DFT results

With GGA-PBEsol, we obtain for Ba₂Zn₂Sn in C2/c an incompressibility of 33 GPa.
Experiment gives RbZn4P3 (P4/mmm) a volume of 20.74 Å³/atom (200 K, diffraction). Calculations on RbZn4P3 in R-3m with MACE-MPA-0 (machine-learned potential) yield a volume per atom of 21 Å^3/atom.
With HSE, we obtain for Hf6CuTeSe in P-6 a theoretical E_gap of 0.0 eV.
Measurements on unstrained SrAg2Si2 (I4/mmm) find a volume of 20.11 Å³/atom (diffraction). With optB88-vdW, we obtain for SrAg₂Si₂ in I4/mmm (ε_biax = -1% in the (001) plane) a volume per atom of 21 Å^3/atom.
Calculations on Ca₂Pt in R3̄m (same cell size and shape as Ba₂Pt) with PBEsol+SOC yield a density of states N(E) averaged over approximately E_F ± 0.2 eV of 0.455 states/eV per atom.
Calculations on Al₅PAs₄ in Imm2 with GGA-PBEsol (remark: doubtful) yield an electron effective mass of 0.31 m0.
Calculations on AlGaPbBr₆ in R3 (+1% [112̄0] uniaxial strain, lateral dimensions fixed) with r²SCAN+D3(BJ) yield a hole conductivity effective mass (directional harmonic mean) of 1.174 m0, an energy relative to the unstrained structure of 0.119 meV per atom and a uniaxial stress (tension positive) of 0.192 GPa.
Calculations on V₄Re₃ in R3̄m with MACE-MPA-0 (machine-learned potential) yield an isotropic shear modulus μ (Hill approximation) of 131.0 GPa, a Young's modulus (Voigt–Reuss–Hill average) of 347.5 GPa, a single-crystal elastic constant C11 of 496.2 GPa, a single-crystal elastic constant C12 of 242.8 GPa, a single-crystal elastic constant C13 of 257.9 GPa and a single-crystal elastic constant C33 of 493.6 GPa.